First-principles data

We ran DFT (LDA) on β-MgPd3 and found that its formation energy is -0.48 eV/atom.
We ran DFT-PBEsol on ordered AlP0.25As0.25Sb0.5 (R3m, rhombohedral) and found that its formation energy is -0.24 eV/atom.
When ZnAl2CGe (P3m1) is calculated with PET-OMAD-S (machine-learned potential), the formation energy is 0.28 eV/atom.
When Ta2Nb2TiMoN6 (P-6, hexagonal) is calculated with DFT (LDA), the formation energy is -1.71 eV/atom.
We ran PET-OMat-S (machine-learned potential) on W2PtSi5 (P4/mmm, tetragonal) and found that its formation energy is 0.23 eV/atom.
We ran DFT-PBE on chalcopyrite CuInSe2 (I-42d) and found that its formation energy is -0.45 eV/atom. Measurements on it find a formation enthalpy of -200 kJ/mol, or -0.52 eV/atom.
We ran DFT-PBE on BaCrSb2 (I4/mmm, tetragonal) (remark: doubtful: it includes the strain energy of another functional's geometry) and found that its formation energy is -0.40 eV/atom.
We ran DFT-PBE on Ir4C (Pm-3m, cubic) and found that its formation energy is 0.64 eV/atom.
We ran revTPSS on KAlHf2O6 (P4/mmm, tetragonal) (remark: doubtful: it includes the strain energy of another functional's geometry) and found that its formation energy is -2.45 eV/atom.
When Y3Sc3AlN7 (R3m) is calculated with DFT-PBEsol (remark: doubtful: it includes the strain energy of another functional's geometry), the formation energy is -1.79 eV/atom.
When low clinoenstatite magnesium metasilicate is calculated with DFT (r2SCAN), the formation energy is -3.07 eV/atom. In experiments on MgSiO3 (P21/c), the formation enthalpy is -1549 kJ/mol (low clinoenstatite, 298 K).
We ran WC on yttrium tantalate (YTaO4) (P-4m2, tetragonal) (remark: doubtful: it includes the strain energy of another functional's geometry) and found that its formation energy is -3.35 eV/atom. Measurements on YTaO4 (M' monoclinic, P2/c) find a formation enthalpy of -2067 kJ/mol, or -3.571 eV/atom (powder, 298 K, oxide melt solution calorimetry with literature oxide enthalpies).